* Cs2HfSe3 in Cmcm: MACE-MPA-0+D3(BJ) (machine-learned potential) formation energy -1.41 eV per atom
* Ni3SnN in Pm-3m, +3% biaxial strain in the (111) plane: BLYP calculated band gap 0.00 eV
* Cd4Zn4S5Se3 in R3m: hybrid DFT (HSE06) calculated smallest direct gap 1.706 eV
* HfB in Cmcm: PET-OMAD-S (machine-learned potential) volume 12.7 Å³ per atom
* hexagonal OZr: hybrid DFT (HSE06) volume 12.7 Å³ per atom [experiment: OZr (Fm-3m): volume 12.33 Å³/atom (diffraction)]
* CHf2Zn in P63/mmc: PET-OMat-S (machine-learned potential) shear modulus (Hill average) 69.53 GPa, Young's modulus (Hill average) 175.0 GPa, elastic constant C11 258.9 GPa, elastic constant C12 78.31 GPa, elastic constant C13 60.07 GPa, elastic constant C33 188.1 GPa
* InLaNa2Te4 in P2/m: AM05 (remark: doubtful: it includes the strain energy of another functional's geometry) formation energy -0.89 eV per atom
* 1T-NbSe2, +1.5% uniaxial strain along [1-100], other dimensions held: GFN1-xTB (tight binding) (remark: without LO-TO splitting) highest zone-center phonon frequency 267 cm⁻¹